Computed values

Task: estimate the MS2 result for niobium tungsten oxide (NbWO₄) (I-4m2).
Answer: average DOS within approximately ±0.2 eV of the Fermi level 0.235 states/eV per atom

Q: What does PET-MAD-S 1.6 (machine-learned potential) give for Li5As (R32)?
A: The formation energy is -0.34 eV atom⁻¹.

Task: estimate the DFT (PBEsol) result for CsGeBrCl₂ (P4/mmm).
Answer: density ρ 3.955 g/cm^3, mean nearest-neighbor separation 2.852 Å, cell parameter a 5.216 Å, length of lattice vector c 5.498 Å and average of the 6 shortest interatomic distances from the Ge site 2.655 Å

Q: What does HSE06@PBE give for Cd₃TeS₂ (Cmc2₁) (+2.4% uniaxial strain parallel to [100])?
A: The computed minimum direct band gap is 1.701 eV.

Q: What does CHGNet 0.3.0 (machine-learned potential) give for indium gallium antimonide (InGaSb₂) (P3m1) (+2% (0001) biaxial strain, out-of-plane dimension fixed)?
A: The energy difference ΔE with respect to the unstrained lattice is 6.057 meV/atom and the average in-plane stress (tensile positive) is 1.361 GPa.

Task: estimate the DFT (r2SCAN) result for titanium tungsten silicide (Ti₃WSi₄) (Pm).
Answer: average DOS within approximately ±0.2 eV of the Fermi level 0.508 states/eV per atom

Task: estimate the DFT (PBEsol) result for ZnTeO₄ (F-43m).
Answer: εs 6.4

Task: estimate the DFT (PBEsol) result for scandium gallium aluminum oxide (ScGa₂AlO₆) (R3) (constrained to the ScIn₂AlO₆ lattice) (remark: doubtful).
Answer: hole effective mass (harmonic mean over directions) 2.157 m0

Q: What does PBE+D3(BJ) give for ZnSiO₃ (Cm)?
A: The computed minimum direct band gap is 1.015 eV.

Q: What does DFT (LDA) give for InGaN2 (P-4m2)?
A: The computed minimum direct band gap is 0.350 eV.
As measured, In0.5Ga0.5N (alloy, wurtzite, P63mc) has a band gap of 1.75 eV (film, 295 K, optical absorption).

Q: What does DFT (PBE) give for In₅NP₃As (P1) (P1 configuration)?
A: The formation energy is -0.10 eV atom⁻¹.

Task: estimate the DFT (r2SCAN) result for tin silicide (SnSi₂) (Imm2).
Answer: lowest zone-centre optic mode frequency (negative when imaginary) 75.59 cm-1